Computed values

[DFT (PBE)] Pt2GeSi (Pmc21) (remark: doubtful: it includes the strain energy of another functional's geometry): heat of formation = -0.52 eV/atom
[PET-OMAD-S (machine-learned potential)] Sn3Ge3Si2 (P3m1): lowest Γ-point phonon frequency excluding acoustic modes (imaginary reported as negative) = 29.59 1/cm
[DFT (PBE)] CoH₃Zr (Cmcm, #63): net magnetic moment μ = 0.14 μ_B/atom
[DFT (PBE)] C₂InNb (P6₃mc, #186): heat of formation = 0.49 eV/atom
[PET-OMat-S (machine-learned potential)] CoNiSnSi (P4mm): C44 = 66.56 GPa, VRH Poisson's ratio = 0.376
[DFT (PBEsol)] Nb (Im-3m), at 10 GPa: volume per atom = 16.7 Å³/atom [experiment: Nb (Im-3m) at ambient pressure: volume 18.07 Å³/atom (diffraction)]
[AM05] Fe2GeS2Se (Pc), -2.4% uniaxial strain along [001], other dimensions held: conduction-band effective mass = 1.02 mₑ
[DFT (PBE)] Pb₂SSeTe₂Zn₂ (P3m1, #156): conduction-band effective mass = 0.33 mₑ
[DFT-LDA] Hf₃O₈Sn (P3m1, #156), +1% biaxial strain in the (0001) plane: volume per atom = 29.2 Å³/atom
[revPBE] Cl₂Li₅PS₄ (Amm2, #38) (remark: doubtful): conduction-band effective mass = 1.56 mₑ
[PET-OMat-S (machine-learned potential)] GeN₄SiZn₂ (Pc, #7): volume per atom = 11.1 Å³/atom
[DFT-LDA] HfO₆Sr₂Zr (P4/mmm, #123): heat of formation = -3.71 eV/atom
[DFT (PBEsol)] KBiHfTiO6 (F-43m) (remark: without LO-TO splitting): highest optical phonon frequency at Γ = 861 1/cm
[DFT (PBEsol)] InN, +0.75% biaxial strain in the (0001) plane: unit-cell parameter a = 3.565 Å, lattice parameter c = 5.681 Å, crystallographic density Dx = 6.841 g/cm3, mean NN distance = 2.165 Å, d_min(In–first shell) = 2.165 Å, longest In–X distance (X = first-shell neighbor) = 2.170 Å [experiment: unstrained InN (P63mc): a = 3.53 Å (300 K), density 6.88 g/cm³]
[PW91] Ga₂MgO₄ (R3m, #160): computed minimum direct band gap = 2.346 eV
[DFT (PBEsol)] Co₅Ir₅Ru₂ (P3m1, #156), +3% biaxial strain in the (10-10) plane: lattice parameter c = 25.46 Å, crystallographic density Dx = 15.39 g/cm3, mean NN distance = 2.568 Å, d_min(Co–first shell) = 2.487 Å, longest Co–X distance (X = first-shell neighbor) = 2.737 Å, (101̄0) out-of-plane strain = -1.853 %
[DFT (PBEsol)] Ge₅Pb₃Sn₂ (I4̄m2, #119): mean density of states in a window of roughly ±0.2 eV centred on EF = 0.138 states/eV per atom
[DFT (PBE)] Ag3Pd3GaSb (R3m): volume per atom = 17.3 Å³/atom
[DFT-LDA] MgO₂Sn (Cm, #8): heat of formation = -1.94 eV/atom
[DFT (PBE)] AlGa₄N₆Sc (P3m1, #156): conduction-band effective mass = 0.21 mₑ
[SevenNet-l3i5 (machine-learned potential)] orthorhombic N₂SiZn (Pna2₁, #33), -0.5% biaxial strain in the (001) plane: volume per atom = 10.5 Å³/atom
[DFT (PBE)] In₂N₅Sc₃ (I4/mmm, #139), +0.5% biaxial strain in the (001) plane: lowest Γ-point phonon frequency excluding acoustic modes (imaginary reported as negative) = 101.1 1/cm
[r2SCAN meta-GGA] BaO₃Ta (Pm3̄m, #221): volume per atom = 13.7 Å³/atom
[DFT (PBEsol)] Ba₂Cu₃LuO₆ (P4/mmm, #123), -1.6% biaxial strain in the (001) plane: computed energy band gap = 0.00 eV